Formula  Symmetry  Theory  V/N [A^3/atom]  expt.
beta-silver gallium oxide  -  r²SCAN+rVV10  13.4  volume = 13.59 Å³/atom (293 K, diffraction)
cubic Pd3Zn  Pm-3m  r2SCAN  14.5  -